InPdCl6 (P-1); r2SCAN; volume 23.2 Å³ per atom
carbon dioxide (C2/c), pressurized to 1.5 GPa; r2SCAN+D3(BJ); volume 13.3 Å³ per atom; vs experimental value: CO2 (Pa-3) at ambient pressure: volume 14.82 Å³/atom (150 K, diffraction)
LuYP (P4/nmm); PBEsol; volume 21.6 Å³ per atom
Rh3Ti2 (Immm); PBEsol; volume 14.4 Å³ per atom
Sn2S3Se (C2/m), -1% biaxial strain in the (001) plane; rev-vdW-DF2; volume 24.1 Å³ per atom
InSc3O (Pm-3m), +1.5% uniaxial deformation along [111]; r2SCAN; volume 17.7 Å³ per atom
Cd2Ba3P4 (C2/m); HISS; volume 26.1 Å³ per atom
GaInCo2Ir2Hf2 (P-4m2); PET-OMat-S (machine-learned potential); volume 15.7 Å³ per atom